Calculated properties

* trigonal Sn2Ge (No. 147): r²SCAN volume 31.0 Å³ per atom
* hexagonal LaCu3Sb2 (No. 191): r2SCAN+rVV10 volume 20.2 Å³ per atom
* orthorhombic YHf3N5 (No. 63): r²SCAN volume 12.6 Å³ per atom
* orthorhombic CaNiIn2O5 (No. 62): r2SCAN+U volume 12.0 Å³ per atom
* orthorhombic Ca2WAl (No. 51): r²SCAN volume 29.2 Å³ per atom
* cubic Sc6Ni8Rh8Si7 (No. 225): r²SCAN volume 13.7 Å³ per atom
* hexagonal La2SnO5 (No. 194): r2SCAN+rVV10 volume 16.8 Å³ per atom
* orthorhombic FeIn2SiSe6 (No. 18): r2SCAN+rVV10 volume 26.5 Å³ per atom
* triclinic CuAl2SbO6 (No. 2): r2SCAN+rVV10 volume 10.1 Å³ per atom
* rhombohedral Ni3Mn2GeO8 (No. 160): r2SCAN+U volume 10.3 Å³ per atom
* monoclinic Mn3ZrS5 (No. 12): r2SCAN+rVV10 volume 17.8 Å³ per atom
* monoclinic TeO3 (No. 15): r²SCAN volume 13.8 Å³ per atom [measured: TeO3 (R-3c): volume = 11.35 Å³/atom (diffraction)]
* Ba2Ru2ZnSb4 (I4/mmm): r²SCAN volume 32.0 Å³ per atom
* orthorhombic YCuTeS (No. 62): r2SCAN+rVV10 volume 24.1 Å³ per atom
* tetragonal W3Be4B4 (No. 139): r²SCAN volume 8.9 Å³ per atom
* tetragonal Sr3CaAl2Ru2O12 (No. 134): r²SCAN volume 11.2 Å³ per atom